compound, symmetry, system, method, remark, calculated band gap Eg [eV], experimental value
LaNi2P2, I4/mmm, external pressure of 2.5 GPa, DFT (LDA), -, 0.00, "LaNi2P2 (I4/mmm) at ambient pressure: band gap 0 eV (metallic, no gap)"
HfH2S2, C2/m, -, rVV10, -, 1.24, -
TaNbBi2, Pmm2, +1% (010) biaxial strain, hybrid DFT (HSE06), -, 0.00, -
LuAu2In2, I4/mmm, -, hybrid DFT (HSE06), -, 0.00, -
Sr4PbTe3Se2, Cm, -, DFT (LDA), -, 1.83, -
Au2TiF6, P-31m, fixed Ag2TiF6 cell, hybrid DFT (HSE06), -, 2.37, -
stannite Cu2CdSnTe4, -, -, GW (G₀W₀@r2SCAN), -, 0.29, -
Zn8SeTe7, P3m1, -2% (10-10) biaxial strain, AM05, -, 0.68, -
MgSc2SnO6, R3, -, hybrid DFT (HSE06), -, 5.58, -
TiNb5W2Al4, I4mm, -, r2SCAN-L, -, 0.00, -
Rb2ZnSnTe4, I-42m, fixed Rb2ZnGeTe4 cell, hybrid DFT (HSE06), -, 1.53, -
NaRhGa, P4/nmm, -, hybrid DFT (HSE06), -, 0.00, -
MgSi2, R-3m, -, hybrid DFT (HSE06), -, 0.00, -
In8P4As3Sb, P3m1, -, HISS+SOC, doubtful: the gap is so narrow that the bands may be crossed or inverted, 0.14, -
KAgC2, P4/mmm, -2.25% (110) biaxial strain, DFT-PBEsol, -, 2.11, -
NbW3Se7Te, P3m1, -, DFT (LDA), -, 0.00, -
Mn2NiPt9, P-3m1, -, v2-sregTM, -, 0.00, -
GeSi2, Imma, external pressure of 6 GPa, DFT (LDA), -, 0.27, -
L12 TiPd3, Pm-3m, "+3% uniaxial strain along [111], other dimensions held", hybrid DFT (HSE06), -, 0.00, -
orthorhombic perovskite potassium niobate, -, "+3.38% shear, axes [001] and [100]", r2SCAN+D3(BJ)-ATM, -, 2.57, -
SrLa2S2F4, I4/mmm, -, evGW@r2SCAN, -, 4.40, -
Y5SbP4, Immm, +2.25% shear strain between [010] and [001], OFR2, -, 0.00, -
tetragonal silicon disulfide, -, -, CAM-B3LYP, -, 6.98, -
Al2NP, P3m1, external pressure of 7.5 GPa, r2SCANh, -, 0.50, -
LuRh3B2, P6/mmm, -, PBEsol+SOC, -, 0.00, -
HfAl2, P6/mmm, fixed YAl2 cell, hybrid DFT (HSE06), -, 0.00, -
HfZrCN, Pmm2, -, r2SCAN-L, -, 0.00, -
zirconium nitride, P-62m, "(0001) plane strained biaxially by +2.4%, remaining dimensions unchanged", r2SCAN-L, -, 0.00, "unstrained ZrN (NaCl type, Fm-3m): band gap 0 eV (a metal, no gap)"
zinc sulfide, Pmmn, -, hybrid DFT (HSE06), -, 3.32, ZnS (phase not stated): band gap 3.8 eV (298 K)
Zn7Se2S4Te, Cm, -, optB88-vdW, -, 0.83, -
TaPd, P4/nmm, "(001) plane strained biaxially by +3%, remaining dimensions unchanged", HISS, -, 0.00, -
K2PdC2, P-3m1, -, hybrid DFT (HSE06), -, 2.29, "optical gap 2.55 eV (at the absorption edge's inflection point, at an unstated temperature, by diffuse reflectance, on a powder)"